Calculated properties

When the (001) MnP-type iridium monosilicide surface (12.5 Å film) is calculated with r2SCAN, the work function is 4.89 eV. In the lab, IrSi (Pnma) shows a work function of 5.08 eV (photoemission in UHV). We ran PBE on the (100) MoRuN₂ surface [Pnnm, No. 58] (4.9 Å film) and found that its work function is 4.85 eV. When the (110) surface of FeCoB [Fmmm] (7.1 Å film) is calculated with PBEsol, the work function is 4.57 eV. When the (001) surface of Ni2AuSn [Cmcm] (6.5 Å film) is calculated with PBEsol, the work function is 4.78 eV. We ran PBE on a (111) film of Ni3Fe (about 10 Å thick, with Co for the outermost Ni) and found that its work function is 5.04 eV. When the (112̄0) PdAu surface [R3̄m, No. 166] (5.6 Å film) is calculated with PBE, the work function is 5.14 eV. We ran PBE+rVV10L on a (001) film of TiAl4 (about 10 Å thick ({310} on the underlying cubic axes), with Ni for the outermost Al) and found that its work function is 4.67 eV. When an ultrathin sheet of vanadium diselenide [P3̄m1, No. 164] (4 layers) is calculated with PBE+D3(BJ), the work function is 5.01 eV. When VSe2 (P-3m1) is measured, the work function is 5 eV (film, 1 layer, 300 K, synchrotron photoemission). We ran r2SCAN on the (111) surface of Fe [Fm-3m] (21.6 Å film) (remark: doubtful) and found that its work function is 5.21 eV. Measurements on Fe (bcc, Im-3m) find a work function of 4.81 eV (single crystal, (111) face, photoemission). We ran PBEsol on the (100) CaNi₂P₂ surface [I4/mmm, No. 139] (5.8 Å film) and found that its work function is 3.94 eV. We ran r2SCAN on the (001) ditungsten carbide surface [Pbcn, No. 60] (5.2 Å film) and found that its work function is 3.99 eV. As measured, W2C (phase not stated) has a work function of 3.8 eV. When the (110) surface of PdAsSe [P213] (8.6 Å film) is calculated with PBEsol, the work function is 5.08 eV.